Simulation summary

TaCeSr$_2$O$_6$ (#14); r2SCAN+U; calculated least direct gap 1.24 eV; calculated band gap with spin-orbit coupling 1.17 eV
Sr$_2$V$_2$O$_{13}$Se$_3$ (#14); r2SCAN meta-GGA; calculated least direct gap 2.80 eV; vs lab value: band gap 2.96 eV (powder, UV-vis diffuse reflectance)
ZrMnLi$_2$S$_4$ (#10); HSE06 hybrid DFT; calculated least direct gap 1.02 eV
Mg$_2$AgRb$_3$Cl$_8$ (#164); r2SCAN+rVV10; calculated least direct gap 4.11 eV
Ag$_2$Na$_3$SbO$_6$ (#12); HSE06 hybrid DFT; calculated least direct gap 2.08 eV; calculated band gap with spin-orbit coupling 1.97 eV
CrSc$_2$Rb$_3$S$_6$ (#12); HSE06 hybrid DFT; calculated least direct gap 2.81 eV
Ca2YbSb2 (P-3m1); HSE06 hybrid DFT; calculated least direct gap 1.69 eV; calculated band gap with spin-orbit coupling 0.93 eV; calculated least direct gap with spin-orbit coupling 1.36 eV
C$_5$H$_{22}$B$_{11}$NSn (#2); r2SCAN+rVV10; calculated least direct gap 3.70 eV; calculated band gap with spin-orbit coupling 3.64 eV
TiNpNaO$_6$ (#163); HSE06 hybrid DFT; calculated least direct gap 3.05 eV; calculated band gap with spin-orbit coupling 2.74 eV; calculated least direct gap with spin-orbit coupling 2.74 eV
PuRbH$_2$Br$_8$ (#2); HSE06 hybrid DFT; calculated least direct gap 1.55 eV
Ag$_2$GeSiSe$_4$ (#31); HSE06 hybrid DFT; calculated least direct gap 2.21 eV; calculated band gap with spin-orbit coupling 1.90 eV
C$_8$H$_{10}$O$_8$P$_2$U (#14); HSE06 hybrid DFT; calculated least direct gap 3.04 eV; calculated band gap with spin-orbit coupling 2.91 eV; calculated least direct gap with spin-orbit coupling 2.91 eV